First-principles data

- Hf2Sn (space group I4/mmm), +3% biaxial strain in the (001) plane: PBEsol (remark: doubtful: the average over energy may be far from the value at the Fermi level itself, and can even change the other way) electronic DOS in a window of about ±0.2 eV centered on the Fermi energy 0.571 states/eV per atom
- PdNb2Te6 (space group C2/m, monoclinic), -4.5% strain along the [010] axis, no transverse cell relaxation: HSE06 electronic DOS in a window of about ±0.2 eV centered on the Fermi energy 0.158 states/eV per atom
- Pt4GeTe5 (space group R-3m, rhombohedral): HSE06 electronic DOS in a window of about ±0.2 eV centered on the Fermi energy 0.388 states/eV per atom
- Pd5Pt (space group P-62m, hexagonal): HSEsol electronic DOS in a window of about ±0.2 eV centered on the Fermi energy 1.337 states/eV per atom
- Zr8Rh (space group I4/mmm, tetragonal), constrained to the Nb8Rh lattice: PBEsol electronic DOS in a window of about ±0.2 eV centered on the Fermi energy 1.175 states/eV per atom
- SnTaMoS6 (space group P3m1, trigonal), at a pressure of 1.5 GPa: MS-B86bl electronic DOS in a window of about ±0.2 eV centered on the Fermi energy 0.326 states/eV per atom
- La4Al2O (space group I4/mmm): PBEsol electronic DOS in a window of about ±0.2 eV centered on the Fermi energy 0.960 states/eV per atom, Hill-averaged shear modulus G_H 13.33 GPa, Young's modulus (Voigt–Reuss–Hill average) 37.07 GPa, elastic stiffness c11 113.0 GPa, elastic stiffness c12 33.87 GPa, elastic stiffness c13 38.46 GPa
- Y3AgPd2Si2Ge (space group Amm2): BLYP electronic DOS in a window of about ±0.2 eV centered on the Fermi energy 0.561 states/eV per atom
- TiWMoCo (space group Imm2, orthorhombic), +1% [010] uniaxial strain: r2SCAN electronic DOS in a window of about ±0.2 eV centered on the Fermi energy 0.717 states/eV per atom, average v_F 4.170 10⁵ m/s, spin polarization near the Fermi level 22.58 %, highest spin magnetic moment among all atomic sites 1.519 μ_B
- Hf2MoPt (space group P4/mmm, tetragonal): r2SCAN electronic DOS in a window of about ±0.2 eV centered on the Fermi energy 0.668 states/eV per atom, average v_F 4.260 10⁵ m/s, Hill-averaged shear modulus G_H 68.62 GPa, Young's modulus (Voigt–Reuss–Hill average) 183.0 GPa, elastic stiffness c11 283.1 GPa, elastic stiffness c12 152.5 GPa
- WPt3 (space group R-3m, rhombohedral): HISS electronic DOS in a window of about ±0.2 eV centered on the Fermi energy 0.522 states/eV per atom, Hill-averaged shear modulus G_H 44.02 GPa, Young's modulus (Voigt–Reuss–Hill average) 125.9 GPa, elastic stiffness c11 393.1 GPa, elastic stiffness c12 352.2 GPa, elastic stiffness c13 178.7 GPa
- Nb2BiS6 (space group C2/m, monoclinic): PBEsol electronic DOS in a window of about ±0.2 eV centered on the Fermi energy 0.211 states/eV per atom, Hill-averaged shear modulus G_H 28.09 GPa, Young's modulus (Voigt–Reuss–Hill average) 70.74 GPa, Poisson's ratio ν_H in the Hill approximation 0.259, aggregate compressional wave velocity V_P 4.258 km/s, transverse elastic wave velocity in the polycrystal 2.427 km/s
- Zr3MoC4 (space group I4/mmm), on the lattice of Ti3MoC4: PBEsol electronic DOS in a window of about ±0.2 eV centered on the Fermi energy 0.307 states/eV per atom
- Ta2Ir5Co (space group Amm2, orthorhombic): r2SCAN-L electronic DOS in a window of about ±0.2 eV centered on the Fermi energy 0.482 states/eV per atom
- Zr2MoC2 (space group P-6m2): PBEsol electronic DOS in a window of about ±0.2 eV centered on the Fermi energy 0.377 states/eV per atom
- NbSn2S6 (space group C2/m, monoclinic): MS-PBEl electronic DOS in a window of about ±0.2 eV centered on the Fermi energy 0.205 states/eV per atom
- rhombohedral dichromium triselenide, -2% isotropic strain within the (0001) plane: r2SCAN electronic DOS in a window of about ±0.2 eV centered on the Fermi energy 0.073 states/eV per atom, spin polarization near the Fermi level 94.70 %, highest spin magnetic moment among all atomic sites 3.176 μ_B; vs measured: unstrained Cr2Se3 (R-3): ordered moment 2.6 μB (for Cr, 6.5 K, quoted from the magnetic structure study of Adachi et al.)
- MnAgIn2Te4 (space group I-42m, tetragonal), +3% isotropic strain within the (001) plane: PBEsol electronic DOS in a window of about ±0.2 eV centered on the Fermi energy 0.353 states/eV per atom, spin polarization near the Fermi level -69.70 %, highest spin magnetic moment among all atomic sites 3.978 μ_B, strain energy 5.000 meV per atom, direction-averaged in-plane stress σ_ip (positive for tension) 0.794 GPa
- Cr2NbWN4 (space group P3m1): r2SCAN+rVV10 electronic DOS in a window of about ±0.2 eV centered on the Fermi energy 0.373 states/eV per atom
- MnFe (space group R-3m, rhombohedral): PBEsol+SOC electronic DOS in a window of about ±0.2 eV centered on the Fermi energy 1.598 states/eV per atom, highest spin magnetic moment among all atomic sites 0.256 μ_B, largest orbital moment magnitude on any atom 0.004 μ_B
- Au4Ga3Bi3 (space group P3m1), +1% biaxial strain in the (0001) plane, other dimensions held: r2SCAN+SOC electronic DOS in a window of about ±0.2 eV centered on the Fermi energy 0.398 states/eV per atom
- TiSnS2Se2 (space group C2/m): vdW-DF3-opt2 electronic DOS in a window of about ±0.2 eV centered on the Fermi energy 0.244 states/eV per atom
- HfNiSi2 (space group Cmcm, orthorhombic): r2SCAN electronic DOS in a window of about ±0.2 eV centered on the Fermi energy 0.176 states/eV per atom, Hill-averaged shear modulus G_H 83.35 GPa, Young's modulus (Voigt–Reuss–Hill average) 215.7 GPa, Poisson's ratio ν_H in the Hill approximation 0.294, aggregate compressional wave velocity V_P 5.782 km/s, transverse elastic wave velocity in the polycrystal 3.122 km/s
- TaW4Cr4 (space group I4/mmm, tetragonal), at a pressure of 12 GPa: HSE06 electronic DOS in a window of about ±0.2 eV centered on the Fermi energy 0.380 states/eV per atom